[hybrid DFT (HSE06)] Ti4ZnInC2 in P-6m2: average volume per atom = 14.3 Å³/atom
[hybrid DFT (HSE06)] TaFeAuAl in F-43m (remark: not the ground state): softest optical mode frequency at q = 0 (negative if unstable) = 130.5 cm⁻¹
[DFT (r2SCAN)] Cd2Zr2Zn in I4/mmm: ρ0λ along c = 43.46 10⁻¹⁶ Ω m²
[HSE06+D3(BJ)] silver(II) hexafluoroantimonate in P-1: average volume per atom = 14.7 Å³/atom; vs expt.: volume = 14.65 Å³/atom (diffraction)
[DFT (PBEsol)] Y2NO in C2/m: mean density of states in a window of roughly ±0.4 eV centred on EF = 0.248 states/eV per atom
[PET-OMat-S+D3(BJ) (machine-learned potential)] Na2PtI6 in R-3: modulus of rigidity (Hill average) = 8.56 GPa, isotropic Young's modulus in the Voigt–Reuss–Hill (VRH) scheme = 22.10 GPa, second-order elastic constant C11 = 31.87 GPa, second-order elastic constant C12 = 13.35 GPa, second-order elastic constant C13 = 11.88 GPa, second-order elastic constant C33 = 22.84 GPa
[rVV10] HgSe in Pnma, -2.25% biaxial strain in the (100) plane: softest optical mode frequency at q = 0 (negative if unstable) = 18.28 cm⁻¹
[hybrid DFT (HSE06)] SrPbCu4O4 in I-4m2: highest zone-center phonon frequency of the computed cell = 601.2 cm⁻¹